{"formula": "AgInGa4S4Se4", "sg": "P-42m, tetragonal", "xc": "PBEsol", "remark": "without LO-TO splitting", "ω_max(Γ) [cm⁻¹]": 337}
{"formula": "InAl4N2P3", "sg": "R3m, rhombohedral", "case": "+3% equibiaxial strain in (10-10)", "xc": "r2SCAN+rVV10", "energy relative to the unstrained structure [meV atom⁻¹]": 19.37, "mean biaxial stress (tension positive) [GPa]": 5.872}
{"formula": "BaTiAs2", "sg": "P6_3/mmc, hexagonal", "case": "+2.4% equibiaxial strain in (0001)", "xc": "SevenNet-0 (machine-learned potential)", "remark": "without LO-TO splitting", "ω_max(Γ) [cm⁻¹]": 216}
{"formula": "ordered HgS0.6Se0.4", "sg": "R3m, rhombohedral", "xc": "PBEsol", "ΔEf [eV atom⁻¹]": -0.20}
{"formula": "RuPt", "sg": "P4/mmm, tetragonal", "xc": "PBEsol", "DOS within ~0.2 eV of EF [states/eV per atom]": 1.357, "⟨vF⟩ [10⁵ m/s]": 4.976}
{"formula": "Ag2ScInS4", "sg": "I-4, tetragonal", "case": "applied [001]–[100] shear of +2.4%", "xc": "PBEsol0+SOC", "theoretical minimum direct band gap [eV]": 3.248}
{"formula": "HgTe", "sg": "P4_2/mnm, tetragonal", "xc": "r2SCAN", "maximum phonon frequency at Γ (simulation cell) [cm⁻¹]": 135.4}
{"formula": "ordered Cd0.5Hg0.25Zn0.25S", "sg": "P3m1, trigonal", "xc": "r2SCAN+D3(BJ)", "harmonic mean of the directional hole effective masses [mₑ]": 0.341}
{"formula": "moganite (SiO2)", "case": "-1.5% equibiaxial strain in (100)", "xc": "HSE12s", "volume per atom [Å3/atom]": 12.9, "expt.": "unstrained SiO2 (C2/c): volume 12.67 Å³/atom (298 K, diffraction)"}
{"formula": "CuAu-type CuInS2", "case": "-0.5% equibiaxial strain in (001)", "xc": "r2SCAN+D3(BJ)", "energy relative to the unstrained structure [meV atom⁻¹]": 0.330, "mean biaxial stress (tension positive) [GPa]": -0.398}
{"formula": "ScZnIn2", "sg": "P4/mmm, tetragonal", "xc": "HSE06", "elastic-constant Debye temperature TD [K]": 313.1}
{"formula": "ordered Si0.5Ge0.125Sn0.375", "sg": "P-43m, cubic", "xc": "PET-OMat-S (machine-learned potential)", "lowest optical phonon frequency at Γ (imaginary shown as negative) [cm⁻¹]": 68.86}